Computed values

Task: estimate the DFT-PBEsol result for a neutral Al vacancy in In3Al2P5 in Imm2 (30-atom cell) (remark: doubtful).
Answer: M_tot per cell 0.451 μB and largest atomic spin magnetic moment 0.083 μB

Q: What does DFT (LDA) give for the (101) surface of Hf2Si in I4/mcm (10.0 Å film)?
A: The theoretical band gap is 0.00 eV.

Q: What does DFT-PBE give for a neutral K interstitial in KLaTe2 in R-3m (28-atom cell)?
A: The largest host-atom relaxation distance is 0.476 angstrom.

Task: estimate the HSEsol result for a 2D sheet of boron phosphide (BP) in P63/mmc (2L).
Answer: theoretical direct band gap 0.768 eV
Experimentally, BP (F-43m) has a smallest direct gap of 4.25 eV (film, photo- and electroreflectance).

Task: estimate the MEAM (force field) result for Fe2Co4Ni in C2/m.
Answer: atomic volume 11.3 Å3/atom

Q: What does PET-OMat-S (machine-learned potential) give for Cd4Hg2S3Se3 in P3m1?
A: The formation energy per atom is -0.46 eV per atom.

Task: estimate the HSE06@PBE result for scheelite-type zirconium germanate(0 0 1) (5.3 Å slab).
Answer: electron affinity χ 3.12 eV

Task: estimate the DFT-r2SCAN result for AuAg9Bi2 in Cmmm.
Answer: crystallographic density Dx 11.30 g/cm^3, mean nearest-neighbor separation 2.920 angstrom, lattice parameter a 6.023 angstrom, lattice parameter b 18.12 angstrom, lattice parameter c 4.269 angstrom and mean Bi–neighbor distance (12 nearest neighbors) 3.055 angstrom

Q: What does DFT (LDA) give for B2 MgAu(1 1 0) (6.9 Å slab)?
A: The E_surf is 1.28 J/m^2.

Task: estimate the DFT-r2SCAN result for ordered In0.5Ga0.5P(11-20) in P3m1 (8.1 Å slab) (remark: doubtful: it includes the strain energy of another functional's geometry).
Answer: E_surf 0.64 J/m^2

Task: estimate the PBE+D3(BJ) result for Pb2CGe in P-4m2.
Answer: density of electronic states g(E) within roughly 0.4 eV on either side of the Fermi level 0.360 states/eV per atom

Task: estimate the PET-MAD-S 1.6 (machine-learned potential) result for Ti5C2N3 in C2/m.
Answer: formation energy per atom -1.65 eV per atom